Simulation summary

Task: estimate the B3LYP result for osmium telluride (OsTe2) [Pa-3, no. 205].
Answer: cell volume per atom 23 Å³ per atom
Experimentally, OsTe2 (Pa-3) has a volume of 21.81 Å³/atom (diffraction).